Computed values

formula	symmetry	case	experimental value	method	result
TiAgAl	I4mm	-	-	r2SCAN	direction-averaged ρλ 15.99 10⁻¹⁶ Ω m²; resistivity–mean free path product in the basal plane 14.51 10⁻¹⁶ Ω m²; (ρλ)_c 20.09 10⁻¹⁶ Ω m²; Poisson's ratio (Voigt–Reuss–Hill average) 0.275; vL (polycrystal) 5.712 km/s; polycrystalline shear wave velocity 3.185 km/s
IrCu	P4/mmm	-	-	PBE	direction-averaged ρλ 4.518 10⁻¹⁶ Ω m²; resistivity–mean free path product in the basal plane 4.071 10⁻¹⁶ Ω m²; (ρλ)_c 5.789 10⁻¹⁶ Ω m²; Poisson's ratio (Voigt–Reuss–Hill average) 0.356; vL (polycrystal) 4.527 km/s; polycrystalline shear wave velocity 2.138 km/s
AgAuSn2	P-3m1, no. 164	-	-	r2SCAN	direction-averaged ρλ 11.18 10⁻¹⁶ Ω m²; resistivity–mean free path product in the basal plane 9.985 10⁻¹⁶ Ω m²; (ρλ)_c 14.68 10⁻¹⁶ Ω m²; Poisson's ratio (Voigt–Reuss–Hill average) 0.367; vL (polycrystal) 3.200 km/s; polycrystalline shear wave velocity 1.465 km/s
Co2IrTa	P4/mmm, no. 123	-	-	PBEsol	direction-averaged ρλ 10.02 10⁻¹⁶ Ω m²; resistivity–mean free path product in the basal plane 11.02 10⁻¹⁶ Ω m²; (ρλ)_c 8.475 10⁻¹⁶ Ω m²; Poisson's ratio (Voigt–Reuss–Hill average) 0.265; vL (polycrystal) 5.689 km/s; polycrystalline shear wave velocity 3.219 km/s
GeMoW	R3m, no. 160	-	-	PBEsol	direction-averaged ρλ 14.40 10⁻¹⁶ Ω m²; resistivity–mean free path product in the basal plane 13.28 10⁻¹⁶ Ω m²; (ρλ)_c 17.31 10⁻¹⁶ Ω m²; Poisson's ratio (Voigt–Reuss–Hill average) 0.392; vL (polycrystal) 4.623 km/s; polycrystalline shear wave velocity 1.952 km/s
Ag2AlTi	P4mm, no. 99	-	-	PBEsol	direction-averaged ρλ 10.98 10⁻¹⁶ Ω m²; resistivity–mean free path product in the basal plane 10.91 10⁻¹⁶ Ω m²; (ρλ)_c 11.11 10⁻¹⁶ Ω m²; Poisson's ratio (Voigt–Reuss–Hill average) 0.324; vL (polycrystal) 4.983 km/s; polycrystalline shear wave velocity 2.541 km/s
C2VW	P-4m2, no. 115	-	-	PBEsol	direction-averaged ρλ 9.148 10⁻¹⁶ Ω m²; resistivity–mean free path product in the basal plane 8.996 10⁻¹⁶ Ω m²; (ρλ)_c 9.468 10⁻¹⁶ Ω m²; Poisson's ratio (Voigt–Reuss–Hill average) 0.390; vL (polycrystal) 5.955 km/s; polycrystalline shear wave velocity 2.532 km/s
Al2CuNi	P4/mmm, no. 123	using the PtCuAl2 cell parameters	-	PBEsol	direction-averaged ρλ 10.42 10⁻¹⁶ Ω m²; resistivity–mean free path product in the basal plane 10.77 10⁻¹⁶ Ω m²; (ρλ)_c 9.781 10⁻¹⁶ Ω m²
AgAlCu	P3m1, no. 156	-	-	r2SCAN	direction-averaged ρλ 9.063 10⁻¹⁶ Ω m²; resistivity–mean free path product in the basal plane 8.997 10⁻¹⁶ Ω m²; (ρλ)_c 9.198 10⁻¹⁶ Ω m²; Poisson's ratio (Voigt–Reuss–Hill average) 0.352; vL (polycrystal) 4.745 km/s; polycrystalline shear wave velocity 2.268 km/s
NbCu2Ir	P4/mmm	-	-	r2SCAN	direction-averaged ρλ 7.339 10⁻¹⁶ Ω m²; resistivity–mean free path product in the basal plane 5.927 10⁻¹⁶ Ω m²; (ρλ)_c 14.02 10⁻¹⁶ Ω m²; Poisson's ratio (Voigt–Reuss–Hill average) 0.393; vL (polycrystal) 4.713 km/s; polycrystalline shear wave velocity 1.979 km/s
MoNb2	P-3m1, no. 164	-	-	PBEsol	direction-averaged ρλ 5.623 10⁻¹⁶ Ω m²; resistivity–mean free path product in the basal plane 5.589 10⁻¹⁶ Ω m²; (ρλ)_c 5.691 10⁻¹⁶ Ω m²; Poisson's ratio (Voigt–Reuss–Hill average) 0.377; vL (polycrystal) 5.534 km/s; polycrystalline shear wave velocity 2.459 km/s
AlBaSi	P-6m2, no. 187	using the BaAlGe cell parameters	-	PBEsol	direction-averaged ρλ 20.62 10⁻¹⁶ Ω m²; resistivity–mean free path product in the basal plane 16.50 10⁻¹⁶ Ω m²; (ρλ)_c 41.24 10⁻¹⁶ Ω m²; Poisson's ratio (Voigt–Reuss–Hill average) 0.185; vL (polycrystal) 4.982 km/s; polycrystalline shear wave velocity 3.096 km/s
ω-Ti	-	-	Ti (P63/mmc): Poisson's ratio 0.32 (commercially pure), longitudinal speed of sound 6.26 km/s (293 K), transverse speed of sound 3125 m/s (298 K)	r2SCAN	direction-averaged ρλ 19.86 10⁻¹⁶ Ω m²; resistivity–mean free path product in the basal plane 19.17 10⁻¹⁶ Ω m²; (ρλ)_c 21.40 10⁻¹⁶ Ω m²; Poisson's ratio (Voigt–Reuss–Hill average) 0.252; vL (polycrystal) 6.747 km/s; polycrystalline shear wave velocity 3.884 km/s
KS2Ti	P-3m1, no. 164	-	-	PBEsol	direction-averaged ρλ 17.48 10⁻¹⁶ Ω m²; resistivity–mean free path product in the basal plane 12.40 10⁻¹⁶ Ω m²; (ρλ)_c 95.98 10⁻¹⁶ Ω m²; Poisson's ratio (Voigt–Reuss–Hill average) 0.247; vL (polycrystal) 5.971 km/s; polycrystalline shear wave velocity 3.460 km/s
Si2TaZr	P4/mmm, no. 123	-	-	PBEsol	direction-averaged ρλ 13.22 10⁻¹⁶ Ω m²; resistivity–mean free path product in the basal plane 12.96 10⁻¹⁶ Ω m²; (ρλ)_c 13.75 10⁻¹⁶ Ω m²; Poisson's ratio (Voigt–Reuss–Hill average) 0.319; vL (polycrystal) 5.377 km/s; polycrystalline shear wave velocity 2.771 km/s
C2NbTa	P4/mmm, no. 123	1:1 superlattice	-	PBEsol	direction-averaged ρλ 7.158 10⁻¹⁶ Ω m²; resistivity–mean free path product in the basal plane 7.190 10⁻¹⁶ Ω m²; (ρλ)_c 7.095 10⁻¹⁶ Ω m²; Poisson's ratio (Voigt–Reuss–Hill average) 0.240; vL (polycrystal) 7.371 km/s; polycrystalline shear wave velocity 4.309 km/s
CNNbTi	P4/mmm, no. 123	-	CNNbTi (alloy, Fm-3m): Poisson's ratio 0.22 (sound velocity)	PBEsol	direction-averaged ρλ 7.060 10⁻¹⁶ Ω m²; resistivity–mean free path product in the basal plane 7.230 10⁻¹⁶ Ω m²; (ρλ)_c 6.743 10⁻¹⁶ Ω m²; Poisson's ratio (Voigt–Reuss–Hill average) 0.234; vL (polycrystal) 9.190 km/s; polycrystalline shear wave velocity 5.415 km/s
Al2TaTi	P4/mmm, no. 123	-	-	r2SCAN	direction-averaged ρλ 10.38 10⁻¹⁶ Ω m²; resistivity–mean free path product in the basal plane 9.895 10⁻¹⁶ Ω m²; (ρλ)_c 11.51 10⁻¹⁶ Ω m²; Poisson's ratio (Voigt–Reuss–Hill average) 0.263; vL (polycrystal) 5.892 km/s; polycrystalline shear wave velocity 3.340 km/s
B2TaTi	P4/mmm, no. 123	-	-	PBEsol	direction-averaged ρλ 9.046 10⁻¹⁶ Ω m²; resistivity–mean free path product in the basal plane 9.068 10⁻¹⁶ Ω m²; (ρλ)_c 9.004 10⁻¹⁶ Ω m²; Poisson's ratio (Voigt–Reuss–Hill average) 0.249; vL (polycrystal) 6.749 km/s; polycrystalline shear wave velocity 3.902 km/s
CMoSiW	P3m1, no. 156	-	-	PBEsol	direction-averaged ρλ 15.43 10⁻¹⁶ Ω m²; resistivity–mean free path product in the basal plane 19.02 10⁻¹⁶ Ω m²; (ρλ)_c 11.20 10⁻¹⁶ Ω m²; Poisson's ratio (Voigt–Reuss–Hill average) 0.247; vL (polycrystal) 6.961 km/s; polycrystalline shear wave velocity 4.037 km/s
C2SiTa	P-4m2, no. 115	-	-	PBEsol	direction-averaged ρλ 10.62 10⁻¹⁶ Ω m²; resistivity–mean free path product in the basal plane 9.337 10⁻¹⁶ Ω m²; (ρλ)_c 14.67 10⁻¹⁶ Ω m²; Poisson's ratio (Voigt–Reuss–Hill average) 0.371; vL (polycrystal) 5.977 km/s; polycrystalline shear wave velocity 2.708 km/s
CuNiRu	P3m1, no. 156	-	-	r2SCAN	direction-averaged ρλ 6.199 10⁻¹⁶ Ω m²; resistivity–mean free path product in the basal plane 5.380 10⁻¹⁶ Ω m²; (ρλ)_c 8.916 10⁻¹⁶ Ω m²; Poisson's ratio (Voigt–Reuss–Hill average) 0.311; vL (polycrystal) 5.909 km/s; polycrystalline shear wave velocity 3.095 km/s
IrSn	P6_3/mmc, no. 194	using the AuSn cell parameters	-	PBEsol	direction-averaged ρλ 12.23 10⁻¹⁶ Ω m²; resistivity–mean free path product in the basal plane 11.84 10⁻¹⁶ Ω m²; (ρλ)_c 13.11 10⁻¹⁶ Ω m²
GeMoSiW	P3m1, no. 156	-	-	PBEsol	direction-averaged ρλ 18.14 10⁻¹⁶ Ω m²; resistivity–mean free path product in the basal plane 21.71 10⁻¹⁶ Ω m²; (ρλ)_c 13.66 10⁻¹⁶ Ω m²; Poisson's ratio (Voigt–Reuss–Hill average) 0.280; vL (polycrystal) 5.879 km/s; polycrystalline shear wave velocity 3.252 km/s